Benchmark for Ca3MgSi2O8 (P21/c)

### Volume
| source | value | notes |
|---|---|---|
| HSE | 11.77 Å³/atom | calculated |
| r²SCAN | 11.7 Å³/atom | calculated |
| lab | 11.68 Å³/atom | diffraction |

### Formation energy
| source | value | notes |
|---|---|---|
| r²SCAN | -3.255 eV/atom | calculated |
| HSE | -3.086 eV/atom | calculated |
| lab | -4567.7 kJ/mol, or -3.3815 eV/atom | formation enthalpy, merwinite, 298 K |
| lab | -4537 kJ/mol, or -3.3591 eV/atom | formation enthalpy, merwinite, 298 K |
| lab | -1067.3 kcal/mol, or -3.3059 eV/atom | formation enthalpy, merwinite, single crystal, 298 K |
| lab | -4536.2 kJ/mol, or -3.3582 eV/atom | formation enthalpy, merwinite, 298.15 K |

### Density
| source | value | notes |
|---|---|---|
| HSE | 3.31 g/cm³ | calculated |
| r²SCAN | 3.33 g/cm³ | calculated |
| lab | 3.33 g/cm³ | merwinite |